Computed values

Mg2GaAl3O8 (magnesium gallium aluminum oxide) in R3m, #160
functional: SevenNet-l3i5 (machine-learned potential)
mean atomic volume: 9.9 Å^3/atom

antimony selenobromide in P3m1, #156, P3m1 order with 38% unlike pairs
functional: rSCAN
remark: doubtful: it includes the strain energy of another functional's geometry
ΔE relative to the P63mc configuration: 3.128 meV atom⁻¹

hcp Ar in P63/mmc
functional: DFT (LDA)
theoretical smallest direct gap: 8.393 eV
observed: Ar (Fm-3m): band gap 14.15 eV

ordered CdS0.25Te0.75 in P-43m, #215
functional: PBEsol+D3(BJ)
theoretical smallest direct gap: 0.727 eV

quaternary Heusler MnFeCoGa in F-43m, +1.5% biaxial strain in the (001) plane, other dimensions held
functional: DFT-r2SCAN
theoretical electronic band gap: 0.00 eV

VGaF3 (vanadium gallium fluoride) in Pm-3m, #221, -2% biaxial strain in the (001) plane
functional: DFT-HSE06
theoretical electronic band gap: 1.67 eV

MnNiSe2O8 in P-3m1
functional: DFT-r2SCAN
remark: not the ground state
E_form: -0.93 eV per atom

KTlI2 in R-3m, at 4 GPa
functional: DFT-PBEsol
theoretical electronic band gap: 2.64 eV

YNi4Cd in F-43m, +1% biaxial strain in the (001) plane
functional: DFT-HSE06
electronic DOS in a window of about ±0.2 eV centered on the Fermi energy: 0.364 states/eV per atom

CaMgTi4O8 (calcium magnesium titanium oxide) in Amm2, #38
functional: MACE-MPA-0 (machine-learned potential)
E_form: -3.02 eV per atom

C3O2 in Cmce
functional: HSE06+D3(BJ)
theoretical electronic band gap: 4.53 eV

CsInBiH (cesium indium bismuth hydride) in P3m1, #156, +1% biaxial strain in the (0001) plane
functional: DFT-PBEsol
E_strained − E_unstrained: 0.943 meV atom⁻¹
mean in-plane stress (negative in compression): 0.541 GPa

ZrTiMo2Si2 (zirconium titanium molybdenum silicide) in Pmn21, #31
functional: DFT-r2SCAN
mean atomic volume: 16.0 Å^3/atom

C8H6I4 in P-1, #2, at 1.5 GPa
functional: rVV10
hole effective mass (harmonic mean over directions): 0.916 m0

ZrNi2P2 (zirconium nickel phosphide) in I4/mmm, #139
functional: MS-PBEl
E_form: -0.85 eV per atom

NaC2N3 in Pnma, #62
functional: GAM
theoretical electronic band gap: 4.74 eV

InGa2Sc3N6 (indium gallium scandium nitride) in Amm2, #38
functional: DFT-r2SCAN
me*: 0.13 m0

Pb4MgS5 (lead magnesium sulfide) in I4, #79
functional: LAK
E_form: -0.93 eV per atom

intermetallic WCu7 in Fm-3m, #225, on the lattice of WCo7
functional: rVV10
electronic DOS in a window of about ±0.2 eV centered on the Fermi energy: 0.978 states/eV per atom
largest atomic spin magnetic moment: 0.000 Bohr magnetons

intermetallic Ca2LiGa3Al4 in P-4m2, #115, on the lattice of Ca2CuGa3Al4
functional: WC
theoretical electronic band gap: 0.00 eV

C18H8N4S2 in C2/m, #12
functional: HSE06+D3(BJ)
remark: doubtful: it includes the strain energy of another functional's geometry
E_form: 0.13 eV per atom

copper(I) telluride in P4/nmm, #129
functional: PET-MAD-S 1.6 (machine-learned potential)
remark: doubtful: it includes the strain energy of another functional's geometry
E_form: 0.05 eV per atom
observed: Cu2Te (phase not stated): formation enthalpy -41.8 kJ/mol (298.15 K)

Ni7Ag4 in C2/m
functional: DFT-r2SCAN
crystal density: 9.777 g/cm³
average nearest-neighbor distance: 2.490 angstrom
cell length a: 17.04 angstrom
b lattice parameter: 2.658 angstrom
cell parameter along the c axis: 6.712 angstrom
conventional-cell β: 109.7 deg

Zr2OF5 in Imm2, #44, on the lattice of Ti2OF5
functional: DFT-r2SCAN
electronic DOS in a window of about ±0.2 eV centered on the Fermi energy: 0.625 states/eV per atom